Sc-Cu-Zn compound Sc2Cu2Zn (#127) | r2SCAN | density of states within about 0.4 eV of the Fermi level: 0.776 states/eV per atom
titanium tantalum aluminum nitride (TiTaAlN) (#187), (11-20) slab, film 6.0 angstroms in thickness | HSE06 | calculated band gap: 0.0 eV
manganese palladium bismuth antimonide (Mn2Pd12BiSb) (#139) | r2SCAN | net moment: 0.6 μB per atom
ZrSnS3Se (#44), neutral Se-site vacancy, 24-atom simulation cell, with respect to the elemental phases | optB86b-vdW (remark: doubtful: it includes the strain energy of another functional's geometry) | defect formation energy: 1.6 eV
La-Au-Zn compound La3Au3Zn8 (#2), neutral Au interstitial, 28-atom simulation cell, with respect to the elemental phases | PET-MAD-S 1.6 (machine-learned potential) | defect formation energy: 0.8 eV
monoclinic WP2, P-site Cl (8-fold site), with 12.5% chlorine | r2SCAN | density of states within about 0.4 eV of the Fermi level: 0.322 states/eV per atom
HfZr2N3 (P-6m2) | HSE06 | density of states within about 0.4 eV of the Fermi level: 0.191 states/eV per atom
Mg-Zr compound Mg4Zr5 (#139), (100) slab, film 9.4 angstroms in thickness | HSE12s | calculated band gap: 0.0 eV
ordered BiOBr0.5I0.5, neutral Bi on the I site in a sheet, supercell size: 24 atoms | PBEsol (remark: doubtful: the moment doesn't fit the electron count, so bands are partly filled on this k-mesh) | net spin moment of the cell: 0.667 μB | largest spin moment on one atom: 0.355 μB
HfO2 (P42/nmc), W substituting for Hf, 25% W | WC (remark: doubtful) | calculated widest gap near the Fermi level: 2.379 eV [experiment: undoped HfO2 (amorphous): band gap = 5.7 eV (electron energy loss spectroscopy)]
potassium mercury tin telluride (K2HgSnTe4) (#121) | HSE06 | calculated band gap: 1.3 eV
tin selenide (Sn5Se4) (#14) | r2SCAN (remark: doubtful: it includes the strain energy of another functional's geometry) | energy of formation: -0.3 eV per atom
Sr2TeBr2(11-20) (#164), film 9.5 angstroms in thickness | PET-MAD-S 1.6 (machine-learned potential) | surface energy: 0.5 J/m²
mullite-type Bi2Fe4O9 | MS-B86bl (remark: not the ground state) | largest spin moment on one atom: 3.992 μB [experiment: ordered moment = 3.52 μB (single crystal, for Fe, 15 K, single-crystal neutron diffraction)]
NaBaAgSnSe4 (I-4) | HLE17 | calculated widest gap near the Fermi level: 1.480 eV | calculated gap between filled and empty levels: 1.480 eV
Mg-Sc-Ga compound MgScGa (#157), Ga-site Si (next to 6 Mg and 3 Sc), 1/9 substitution | MS0 | density of states within about 0.4 eV of the Fermi level: 0.494 states/eV per atom